Calculated properties

| Crystal | Space group | Case | Functional | Result | experiment |
|---|---|---|---|---|---|
| L12 Fe3Pd | - | - | PBE | D_calc 8.771 g cm⁻³; mean nearest-neighbour (NN) spacing 2.637 Å; a-axis lattice constant 3.729 Å; average distance from the Pd site to its 12 nearest neighbors 2.637 Å | a = 3.818 Å (diffraction) |
| C2HfNb | R-3m, no. 166 | - | PBE | D_calc 10.34 g cm⁻³; mean nearest-neighbour (NN) spacing 2.268 Å; a-axis lattice constant 3.221 Å; c-axis length 15.84 Å; average distance from the Nb site to its 6 nearest neighbors 2.254 Å | - |
| Ba2SbTaO6 | P4/mmm | - | PBE | D_calc 7.224 g cm⁻³; mean nearest-neighbour (NN) spacing 2.245 Å; a-axis lattice constant 4.235 Å; c-axis length 8.628 Å; average distance from the Sb site to its 6 nearest neighbors 2.198 Å | - |
| HfO6Sr2Zr | P4/mmm, no. 123 | - | LDA | D_calc 6.596 g cm⁻³; mean nearest-neighbour (NN) spacing 2.206 Å; a-axis lattice constant 5.775 Å; c-axis length 4.083 Å; average distance from the Hf site to its 6 nearest neighbors 2.035 Å | - |
| Co2FeMg | P4/mmm, no. 123 | - | PBE | D_calc 6.471 g cm⁻³; mean nearest-neighbour (NN) spacing 2.493 Å; a-axis lattice constant 2.893 Å; c-axis length 6.071 Å; average distance from the Mg site to its 8 nearest neighbors 2.670 Å | - |
| FeLa2O6Ti | P4/mmm, no. 123 | - | PBEsol | D_calc 6.935 g cm⁻³; mean nearest-neighbour (NN) spacing 2.061 Å; a-axis lattice constant 3.872 Å; c-axis length 7.625 Å; average distance from the Fe site to its 6 nearest neighbors 1.923 Å | - |
| HfO5W | Amm2, no. 38 | - | PBE | D_calc 7.270 g cm⁻³; mean nearest-neighbour (NN) spacing 1.919 Å; a-axis lattice constant 3.864 Å; length of lattice vector b 3.861 Å; c-axis length 13.54 Å; average distance from the Hf site to its 5 nearest neighbors 2.052 Å | - |
| rock-salt lanthanum arsenide | Fm-3m, no. 225 | +1.5% (001) biaxial strain | PBE | D_calc 5.824 g cm⁻³; mean nearest-neighbour (NN) spacing 3.083 Å; shortest As–neighbor distance in the first coordination shell 3.083 Å; longest center-to-vertex distance in the As coordination polyhedron 3.144 Å; strain component in the direction normal to (001) -0.458 % | - |
| Cu4S2SeTe | P-6m2, no. 187 | - | PBEsol | D_calc 6.745 g cm⁻³; mean nearest-neighbour (NN) spacing 2.479 Å; a-axis lattice constant 3.658 Å; first-shell ⟨d⟩ at the Cu site 2.541 Å | - |
| AsCdNaO4 | Pnma, no. 62 | - | PBE | D_calc 4.541 g cm⁻³; mean nearest-neighbour (NN) spacing 1.894 Å; a-axis lattice constant 11.34 Å; length of lattice vector b 6.665 Å; c-axis length 5.310 Å; average distance from the Cd site to its 6 nearest neighbors 2.356 Å | a = 11.159, b = 6.55, c = 5.233 Å (293 K, diffraction, on the paper's own axes) |
| MoReS4 | P-6m2, no. 187 | - | PBE+D3(BJ) | D_calc 6.698 g cm⁻³; mean nearest-neighbour (NN) spacing 2.398 Å; a-axis lattice constant 3.138 Å; c-axis length 11.93 Å; average distance from the Mo site to its 6 nearest neighbors 2.399 Å | - |
| corundum-type vanadium trioxide | - | - | PBE | D_calc 5.029 g cm⁻³; mean nearest-neighbour (NN) spacing 1.974 Å; a-axis lattice constant 4.917 Å; c-axis length 14.18 Å; average distance from the V site to its 6 nearest neighbors 2.012 Å | density = 5.0216 g/cm³ (corundum, 298 K, X-ray diffraction), a = 4.952, c = 14.005 Å (corundum, 298 K) |
| Re2Mo2SSe7 | P3m1 | - | PBE+D3(BJ) | D_calc 8.356 g cm⁻³; mean nearest-neighbour (NN) spacing 2.507 Å; a-axis lattice constant 3.232 Å; c-axis length 25.24 Å; average distance from the Re site to its 6 nearest neighbors 2.530 Å | - |
| TcO3 (technetium trioxide) | Pm-3m, no. 221 | - | PBE | D_calc 4.583 g cm⁻³; a-axis lattice constant 3.753 Å; average distance from the Tc site to its 6 nearest neighbors 1.877 Å | - |
| C2GePb2 | R3m, no. 160 | - | rev-vdW-DF2 | D_calc 8.882 g cm⁻³; mean nearest-neighbour (NN) spacing 2.226 Å; a-axis lattice constant 3.239 Å; c-axis length 63.10 Å; first-shell ⟨d⟩ at the Pb site 3.232 Å | - |
| Pb2ZrTiO6 (PZT 50/50) | Pmm2, no. 25 | - | PBE | D_calc 7.479 g cm⁻³; mean nearest-neighbour (NN) spacing 2.039 Å; a-axis lattice constant 4.022 Å; length of lattice vector b 7.965 Å; c-axis length 4.501 Å; average distance from the Pb site to its 12 nearest neighbors 2.964 Å | - |
| NaCl-type mercuric selenide | - | - | PBEsol | D_calc 10.15 g cm⁻³; mean nearest-neighbour (NN) spacing 2.838 Å; a-axis lattice constant 5.677 Å; average distance from the Hg site to its 6 nearest neighbors 2.838 Å | HgSe (F-43m): density = 8.25 g/cm³ (300 K) |
| Mo2N4TiZr | Pmm2, no. 25 | - | PBEsol | D_calc 7.871 g cm⁻³; mean nearest-neighbour (NN) spacing 2.137 Å; a-axis lattice constant 3.049 Å; length of lattice vector b 4.296 Å; c-axis length 6.235 Å; average distance from the Mo site to its 6 nearest neighbors 2.173 Å | - |
| GeMgO4Zn2 | P3m1, no. 156 | - | PBE | D_calc 4.540 g cm⁻³; mean nearest-neighbour (NN) spacing 2.018 Å; a-axis lattice constant 3.321 Å; c-axis length 11.17 Å; average distance from the Ge site to its 4 nearest neighbors 2.239 Å | - |
| O5SiZn3 | P4/nmm, no. 129 | - | PBE | D_calc 5.102 g cm⁻³; mean nearest-neighbour (NN) spacing 1.812 Å; a-axis lattice constant 6.466 Å; c-axis length 4.737 Å; first-shell ⟨d⟩ at the Zn site 2.170 Å | - |
| In2MnTe4Zr | I-42m, no. 121 | - | PBEsol | D_calc 6.240 g cm⁻³; mean nearest-neighbour (NN) spacing 2.878 Å; a-axis lattice constant 8.318 Å; c-axis length 6.816 Å; average distance from the Zr site to its 4 nearest neighbors 2.761 Å | - |
| CrGa8W | C2/m, no. 12 | - | PBE | D_calc 8.306 g cm⁻³; mean nearest-neighbour (NN) spacing 2.674 Å; a-axis lattice constant 9.418 Å; length of lattice vector b 3.679 Å; c-axis length 9.187 Å; β (conventional cell) 94.57 ° | - |
| CuMn2InTe4 | I-42m | - | PBE | D_calc 5.406 g cm⁻³; mean nearest-neighbour (NN) spacing 2.660 Å; a-axis lattice constant 6.254 Å; c-axis length 12.54 Å; average distance from the Cu site to its 4 nearest neighbors 2.606 Å | - |
| AlCuMo3Nb3 | Pmm2, no. 25 | - | LDA | D_calc 8.917 g cm⁻³; mean nearest-neighbour (NN) spacing 2.540 Å; a-axis lattice constant 4.959 Å; length of lattice vector b 4.983 Å; c-axis length 4.951 Å; average distance from the Cu site to its 12 nearest neighbors 2.778 Å | - |
| GeSi11 | Cm, no. 8 | - | PBE | D_calc 2.554 g cm⁻³; mean nearest-neighbour (NN) spacing 2.370 Å; a-axis lattice constant 16.91 Å; length of lattice vector b 3.882 Å; c-axis length 7.764 Å; β (conventional cell) 103.3 ° | - |
| AuCu2KO2 | Imm2, no. 44 | - | PBE | D_calc 5.555 g cm⁻³; mean nearest-neighbour (NN) spacing 2.091 Å; a-axis lattice constant 3.734 Å; length of lattice vector b 4.442 Å; c-axis length 14.24 Å; first-shell ⟨d⟩ at the Cu site 2.139 Å | - |
| CsKNiF6 | F-43m | - | PBEsol | D_calc 3.656 g cm⁻³; mean nearest-neighbour (NN) spacing 2.068 Å; a-axis lattice constant 8.556 Å; average distance from the K site to its 12 nearest neighbors 3.045 Å | - |
| rock-salt zirconium monoarsenide | - | - | PBEsol | D_calc 6.976 g cm⁻³; mean nearest-neighbour (NN) spacing 2.704 Å; a-axis lattice constant 5.408 Å; shortest distance between zirconium and a neighbouring atom 2.704 Å | a = 5.434 Å (B1) |
| LiTaO3 (lithium tantalate) | Amm2, no. 38 | - | PBE | D_calc 6.229 g cm⁻³; mean nearest-neighbour (NN) spacing 1.907 Å; a-axis lattice constant 3.924 Å; length of lattice vector b 5.524 Å; c-axis length 5.802 Å; average distance from the Li site to its 12 nearest neighbors 2.799 Å | LiTaO3 (R3c): density = 7.465 g/cm³ (congruent, 48.5% Li/(Li+Ta), bulk) |
| S3TeVW | P3m1, no. 156 | - | PBE+D3(BJ) | D_calc 6.916 g cm⁻³; mean nearest-neighbour (NN) spacing 2.435 Å; a-axis lattice constant 3.242 Å; c-axis length 12.09 Å; average distance from the V site to its 6 nearest neighbors 2.366 Å | - |
| Al2B4N5Sb | P3m1, no. 156 | - | PBE+D3(BJ) | D_calc 3.536 g cm⁻³; mean nearest-neighbour (NN) spacing 1.705 Å; a-axis lattice constant 2.652 Å; c-axis length 22.27 Å; average distance from the Sb site to its 6 nearest neighbors 2.652 Å | - |
| O5RuW | I4mm, no. 107 | - | PBEsol | D_calc 5.153 g cm⁻³; mean nearest-neighbour (NN) spacing 1.846 Å; a-axis lattice constant 5.212 Å; c-axis length 8.657 Å; average distance from the Ru site to its 5 nearest neighbors 1.885 Å | - |